Calculated properties

| Formula | Symmetry | Case | Method | Remark | Result | experiment |
|---|---|---|---|---|---|---|
| ZnCN$_2$ | R-3m | +2% strain applied along the [1-100] axis | r2SCAN+rVV10 | - | volume 10.6 Å³/atom | unstrained ZnCN2 (I-42d): volume = 13.16 Å³/atom (293 K, diffraction) |
| Zn$_2$PbHgS$_3$Se | Cm | - | r2SCAN+rVV10 | - | volume 25.4 Å³/atom | - |
| CaPb2Hf3O9 | Cmmm | at 3 GPa | HSE06 | doubtful: the k-points may have missed a band edge, or a crossing of bands | calculated band gap 4.27 eV | - |
| Zn$_3$CdS$_3$Se | P3m1 | - | PBEsol | - | calculated smallest direct gap 0.703 eV | - |
| MnCo4In3 | R-3m | +0.5% biaxial strain in the (0001) plane | HSE06 | - | density of states within about 0.2 eV of the Fermi level 0.521 states/eV per atom; spin polarisation near the Fermi level -54.15 %; largest spin moment on one atom 3.893 μB | - |
| iron zinc silicide Fe$_5$Zn$_2$Si | Cmmm | - | HSE06 | not the ground state | density of states within about 0.4 eV of the Fermi level 0.317 states/eV per atom; spin polarisation near the Fermi level -15.98 %; largest spin moment on one atom 2.909 μB | - |
| potassium iridium telluride KIrTe$_2$ | R-3m | - | PBEsol | - | electron effective mass 0.23 m_e | - |
| In3Al2P5 | R3m | - | optB88-vdW | doubtful: it includes the strain energy of another functional's geometry | formation energy -0.39 eV/atom | - |
| MgMo2O4 | Imma | - | PBEsol | - | volume 11.0 Å³/atom | - |
| potassium yttrium sulfide KYS$_2$ | R-3m | at the lattice parameters of KLaS$_2$ | CHGNet 0.3.0 (machine-learned potential) | - | bulk modulus 18 GPa | - |
| vanadium tantalum germanide V$_2$TaGe$_6$ | C222 | - | AM05 | - | density of states within about 0.2 eV of the Fermi level 0.517 states/eV per atom | - |
| Cd2HgZnS4 | Pm | +3% biaxial strain in the (001) plane, other dimensions held | Stillinger-Weber (force field) | - | energy relative to the unstrained cell 20.08 meV/atom; mean in-plane stress, positive in tension 4.347 GPa | - |
| Mg-Pd-Al compound Mg$_2$PdAl | P4/mmm | - | OFR2 | - | density of states within about 0.2 eV of the Fermi level 0.340 states/eV per atom; mean Fermi velocity 9.094 10⁵ m/s | - |
| cesium silver cadmium telluride CsAgCdTe$_2$ | I-4m2 | - | BLYP | - | calculated band gap 0.80 eV | - |
| Hf-Os-Al compound Hf$_2$OsAl$_3$ | P6$_3$/mmc | - | optPBE-vdW | - | lowest optical phonon at the zone centre (negative if imaginary) 76.09 cm⁻¹ | - |
| silver barium niobium oxide Ag$_2$BaNb$_2$O$_7$ | I4/mmm | - | PBEsol | - | hole mass (harmonic mean over directions) 1.587 m_e | - |
| barium calcium zirconium oxide BaCa$_5$ZrO$_8$ | Immm | - | MACE-MPA-0 (machine-learned potential) | - | formation energy -3.07 eV/atom | - |
| Ti-Ag-Al compound TiAg$_6$Al | Pmm2 | - | r²SCAN | - | reflectance at 589 nm 62.39 %; refractive index at 589 nm 3.373; extinction coefficient at 589 nm 4.093; refractive index at 193 nm 1.115; extinction coefficient at 193 nm 1.722 | - |
| titanium tantalum carbide Ti$_4$TaC$_5$ | I4/m | under an applied pressure of 15 GPa | r2SCAN+SOC | - | calculated band gap 0.00 eV | - |
| Be8HfTi3 | Fmmm | - | PET-MAD-S 1.6 (machine-learned potential) | - | formation energy -0.17 eV/atom | - |
| barium calcium manganese oxide BaCaMnO$_4$ | I4mm | [001] axis strained by +1.5%, remaining dimensions unchanged | r2SCAN+rVV10 | doubtful | hole mass (harmonic mean over directions) 1.420 m_e | - |
| PtAg2Sn4 | C2/m | - | rev-vdW-DF2 | - | formation energy -0.09 eV/atom | - |
| Ba-La-Ir compound BaLa$_2$Ir | R-3m | (0001)-plane biaxial strain: +0.5% | PBEsol | - | density of states within about 0.2 eV of the Fermi level 0.912 states/eV per atom; energy relative to the unstrained cell 0.420 meV/atom; mean in-plane stress, positive in tension 0.306 GPa | - |
| cadmium zinc sulfide CdZnS$_2$ | P-4m2 | (110)-plane biaxial strain: -1.6% | Stillinger-Weber (force field) | - | energy relative to the unstrained cell 4.113 meV/atom; mean in-plane stress, positive in tension -1.954 GPa | - |